compound; space group; case; method; remark; result; measured
Y4RuCo; I422; lattice parameters set to Sc4RuCo values; GGA-PBEsol; -; lowest Γ-point phonon frequency excluding acoustic modes (imaginary reported as negative) 79.36 1/cm; -
BaAgAuGa2; Imm2; -; GGA-PBEsol; -; "lowest Γ-point phonon frequency excluding acoustic modes (imaginary reported as negative) 39.24 1/cm; dimensionless electron–phonon coupling λ_el-ph 0.560; average distance an electron travels between collisions at room temperature 6.065 nm"; -
CdHg4Zn3Te8; P3m1; -; PET-OMat-S (machine-learned potential); -; "lowest Γ-point phonon frequency excluding acoustic modes (imaginary reported as negative) 13.53 1/cm; average lattice thermal conductivity at room temperature 0.923 W/m-K; κ_lat ⊥ c at room temperature 1.018 W/m-K; lattice thermal conductivity in the c direction at room temperature 0.731 W/m-K; directionally averaged lattice thermal conductivity at room temperature without isotope scattering 0.931 W/m-K"; -
wurtzite zinc(II) sulfide; P6_3mc; uniaxial strain ε = +1.5% along [1-100]; GGA-PBEsol; -; "lowest Γ-point phonon frequency excluding acoustic modes (imaginary reported as negative) 68.33 1/cm; average lattice thermal conductivity at room temperature 38.85 W/m-K; κ_lat ⊥ c at room temperature 39.09 W/m-K; lattice thermal conductivity in the c direction at room temperature 38.36 W/m-K; directionally averaged lattice thermal conductivity at room temperature without isotope scattering 43.77 W/m-K"; "ZnS (cubic, F-43m): thermal conductivity = 27 W/(m K) (single crystal, undoped); unstrained ZnS (phase not stated): thermal conductivity = 27.2 W/(m K) (293 K); unstrained ZnS (wurtzite, P63mc): thermal conductivity = 27 W/(m K) (in the basal plane)"
Mg3Au4Sn; Im-3m; -; PET-OMat-S (machine-learned potential); -; lowest Γ-point phonon frequency excluding acoustic modes (imaginary reported as negative) 36.36 1/cm; -
HfTiCu; I4mm; +3% uniaxial strain along [100]; r2SCAN meta-GGA; -; lowest Γ-point phonon frequency excluding acoustic modes (imaginary reported as negative) 136.5 1/cm; -
C40 chromium disilicide; P6_222; uniaxial strain ε = -2.4% along [0001]; r2SCAN meta-GGA; -; "lowest Γ-point phonon frequency excluding acoustic modes (imaginary reported as negative) 209.7 1/cm; average lattice thermal conductivity at room temperature 28.13 W/m-K; κ_lat ⊥ c at room temperature 22.75 W/m-K; lattice thermal conductivity in the c direction at room temperature 38.88 W/m-K; directionally averaged lattice thermal conductivity at room temperature without isotope scattering 29.77 W/m-K"; unstrained CrSi2 (P6222): thermal conductivity = 10.6 W/(m K) (293 K), thermal conductivity = 10.5 W/(m K) (single crystal, in the basal plane, 300 K, less the electrons' part), thermal conductivity = 14.5 W/(m K) (single crystal, along c, 300 K, less the electrons' part)
LaLu3N2Se2F2; Cm; -1% biaxial strain in the (010) plane; r2SCAN meta-GGA; -; "lowest Γ-point phonon frequency excluding acoustic modes (imaginary reported as negative) 66.38 1/cm; ε_∞ (isotropic average) 5.630; n_avg (long-wavelength limit, mean over directions) 2.373"; -
Sn5SiAs6; Cm; -; rVV10; -; lowest Γ-point phonon frequency excluding acoustic modes (imaginary reported as negative) 41.55 1/cm; -
Ag2Rh3Zn; P4/mmm; -; HSE06 hybrid DFT; doubtful; lowest Γ-point phonon frequency excluding acoustic modes (imaginary reported as negative) 64.09 1/cm; -
HfAl5; Cmmm; uniaxial strain ε = +1% along [001]; GGA-PBEsol; -; lowest Γ-point phonon frequency excluding acoustic modes (imaginary reported as negative) 152.1 1/cm; -
Ta3AlC2; P63/mmc; -; PET-OMAD-S (machine-learned potential); -; lowest Γ-point phonon frequency excluding acoustic modes (imaginary reported as negative) 47.47 1/cm; -